DFT results

Compound; Space group; Case; Method; Remark; Result; lab value
In4Se3S; R3m; (0001) biaxial strain, ε∥ = +2%, ε⊥ = 0; HSE06+D3(BJ); without LO-TO splitting; highest optical phonon frequency at Γ 263 cm^-1; -
NaMoGa2F6; Fm-3m; -; HISS; -; net magnetization 0.30 μB per atom; -
ZrTe; P4/nmm; (001) in-plane biaxial strain of +1.2%; LDA; -; lowest zone-center optical phonon frequency (negative if imaginary) 60.22 cm^-1; -
BaAu2GaGe; I-4m2; (110) in-plane biaxial strain of -1.5%; r2SCAN; -; out-of-plane strain ε⊥ for the (110) orientation 2.179 %; -
Cu2B2STeSe2; C2; -; r2SCAN; -; electron band mass 0.37 m₀; -
GeSi2; I4_1/amd; +2% axial strain in the [100] direction; r2SCAN; without LO-TO splitting; highest optical phonon frequency at Γ 490 cm^-1; -
NbAsP; C2/m; -; PBEsol; -; "G_VRH 99.32 GPa; E_VRH 243.9 GPa; ν (Hill average) 0.228; aggregate compressional wave velocity VP 6.555 km/s; transverse acoustic velocity vT in polycrystalline form 3.890 km/s; Debye temperature ΘD from the average sound velocity 501.1 K"; -
zincblende InN; -; -; SCAN0; -; computed direct band gap 1.424 eV; band gap = 0.61 eV (zincblende, direct)
Ta5Pd2; I4/mmm; (001) in-plane biaxial strain of +1.6%; r2SCAN; -; cell volume per atom 17.3 Å³/atom; -
MgCoGe; P4/nmm; -; HISS; -; cell volume per atom 15.0 Å³/atom; -
LaTiPt2Ga; I-4m2; -; vdW-DF-cx; -; mean density of states in a window of roughly ±0.2 eV centred on EF 0.883 states/eV per atom; -
NbRu2Al; Fm-3m; +1% axial strain in the [111] direction; PBEsol; -; cell volume per atom 14.4 Å³/atom; unstrained NbRu2Al (Fm-3m): volume = 14.43 Å³/atom (diffraction)
LaAgAu2; I4/mmm; -; HSE06; -; cell volume per atom 22.8 Å³/atom; -
Cr3Si-type Nb3Rh; -; -; HSE06; doubtful: it includes the strain energy of another functional's geometry; ΔHf -0.41 eV atom⁻¹; -
KRb2BiF6; R3; -; SevenNet-l3i5 (machine-learned potential); -; cell volume per atom 22.6 Å³/atom; KRb2BiF6 (Fm-3m): volume = 20.56 Å³/atom (diffraction)
YInSTe; R3m; -; PBEsol; -; ΔHf -1.18 eV atom⁻¹; -